- Ag2Sc [I4/mmm, No. 139]: DFT-PBEsol bulk modulus B_0 105 GPa
- AgAl3Co [P3m1, No. 156]: DFT-PBEsol lowest zone-center optical phonon frequency (negative if imaginary) 146.6 cm^-1, phonon contribution to the basal-plane electrical resistivity at 300 K 6.443 μΩ cm, ρ_ph(300 K) along c 11.28 μΩ cm, electron-phonon mass enhancement parameter λ 0.142, electron mean free path (EMFP) at 300 K 23.70 nm
- AlBP2 [P3m1, No. 156]: DFT (LDA) (remark: doubtful: the gap is so narrow that the bands may be inverted) CBM effective mass 0.28 m_e
- CaSb2Zn2 [P-3m1, No. 164], (0001) plane strained biaxially by -1%: DFT (r2SCAN) ε_zz (z normal to the (0001) plane) 0.626 %
- rhombohedral LaAlO3 [R-3c], at 9 GPa: DFT-PBEsol calculated minimum direct energy gap 3.871 eV; vs lab value: LaAlO3 (perovskite, R-3c) at ambient pressure: band gap 5.6 eV
- Ir2Sb [Fm-3m]: MACE-MPA-0 (machine-learned potential) (remark: without LO-TO splitting) ω_max(Γ) 202 cm^-1
- antifluorite sodium selenide [Fm-3m, No. 225]: PBE+D3(BJ) V/N 25.2 Å³ per atom; vs lab value: volume 26.31 Å³/atom (diffraction)
- alpha-chromium: DFT-PBE near-Fermi-level density of states (DOS, window half-width ≈ 0.4 eV) 0.778 states/eV per atom
- CsO [Immm], +2.4% biaxial strain in the (001) plane: HSE06@PBE calculated energy gap 3.27 eV
- delafossite copper gallium oxide [R-3m, No. 166]: GLLB-SC calculated energy gap 2.09 eV; vs lab value: band gap 2.55 eV (powder, optical absorption)
- CaRh2P2 [I4/mmm]: DFT-PBEsol electrical resistivity at 300 K 55.3 μΩ cm
- ZB gallium arsenide, uniaxial strain ∥ [001]: -1.5%: PET-OMAD-S+D3(BJ) (machine-learned potential) strain-induced change in total energy 0.985 meV per atom, applied uniaxial stress (σ > 0 for tension) -0.960 GPa
- BeCdSSe [P3m1, No. 156]: GLLB-SC calculated energy gap 2.20 eV
- cubic aluminum arsenide, under an applied pressure of 8 GPa: MACE-MPA-0 (machine-learned potential) V/N 21.6 Å³ per atom; vs lab value: AlAs (F-43m) at ambient pressure: volume 22.67 Å³/atom (diffraction)
- AlB8Hf3 [P6/mmm, No. 191]: optB88-vdW near-Fermi-level density of states (DOS, window half-width ≈ 0.4 eV) 0.140 states/eV per atom
- CsCl-type AuLu: DFT (r2SCAN) near-Fermi-level density of states (DOS, window half-width ≈ 0.2 eV) 0.462 states/eV per atom, average Fermi velocity 7.752 10⁵ m/s, free-carrier plasma energy averaged over all directions 6.217 eV, direction-averaged ρλ 11.04 10⁻¹⁶ Ω m²
- Co6TiW [P-6m2, No. 187]: DFT-PBEsol electrical resistivity at 300 K 13.1 μΩ cm
- potassium sulfide [Fm-3m, No. 225]: DFT-PBE V/N 34.3 Å³ per atom; vs lab value: volume 33.65 Å³/atom (diffraction)
- As2CaMg2 [P-3m1, No. 164]: DFT-PBEsol CBM effective mass 0.36 m_e
- Na4IF3 [Pm-3m]: DFT (r2SCAN) calculated energy gap 5.33 eV
- lithium metaarsenate [R-3c, No. 167]: DFT-PBEsol bulk modulus B_0 46 GPa
- alpha-cesium chloride, under an applied pressure of 6 GPa: DFT-PBEsol birefringence (n_e − n_o) 0.000
- alpha-aluminum fluoride [R-3c, No. 167]: DFT-PBEsol lowest zone-center optical phonon frequency (negative if imaginary) 97.41 cm^-1, Tr(κ_L)/3 at 300 K 17.26 W m-1 K-1, κ_L (⊥ c, 300 K) 15.64 W m-1 K-1, c-axis lattice thermal conductivity at 300 K 20.49 W m-1 K-1, mean phonon thermal conductivity κ_ph at 300 K, excluding phonon-isotope scattering 17.26 W m-1 K-1; vs lab value: AlF3 (phase not stated): thermal conductivity 0.31 W/(m K) (cross-plane, 0.194-0.544 um film on sapphire)
- tantalum [Im-3m, No. 229], (001) plane strained biaxially by +2%: PET-OMAD-S (machine-learned potential) V/N 17.8 Å³ per atom; vs lab value: unstrained Ta (Im-3m): volume 18.01 Å³/atom (diffraction)
- hexagonal Ni3Sn: DFT-PBEsol phonon contribution to the basal-plane electrical resistivity at 300 K 16.56 μΩ cm, ρ_ph(300 K) along c 6.521 μΩ cm, electron-phonon mass enhancement parameter λ 0.148, electron mean free path (EMFP) at 300 K 13.04 nm; vs lab value: resistivity 6.5 μΩ cm (single crystal, 300 K, resistivity with current along c)
- AgLi [P-6m2, No. 187]: DFT-PBEsol electrical resistivity at 300 K 6.1 μΩ cm
- diamond-cubic Ge [Fd-3m], at 0.5 GPa: DFT-PBE (remark: doubtful: the gap is so narrow that the bands may be crossed or inverted) calculated minimum direct energy gap 0.035 eV
- K4CdAs2 [R-3m]: LAK V/N 39.0 Å³ per atom; vs lab value: volume 38.42 Å³/atom (diffraction)
- L12 AlZr3, under an applied pressure of 8 GPa: DFT (r2SCAN) near-Fermi-level density of states (DOS, window half-width ≈ 0.2 eV) 0.641 states/eV per atom, average Fermi velocity 3.672 10⁵ m/s
- ZB indium phosphide, uniaxial strain ∥ [001]: -2.25%: DFT-PBE calculated energy gap 0.60 eV; vs lab value: unstrained InP (F-43m): band gap 1.35 eV (300 K)
- silicon carbide [P3m1, No. 156], (0001) plane strained biaxially by -1.5%: GFN1-xTB (tight binding) strain-induced change in total energy 7.768 meV per atom, mean in-plane stress (negative in compression) -7.360 GPa
- Mo2TaW [Fm-3m, No. 225]: DFT-PBEsol V/N 15.9 Å³ per atom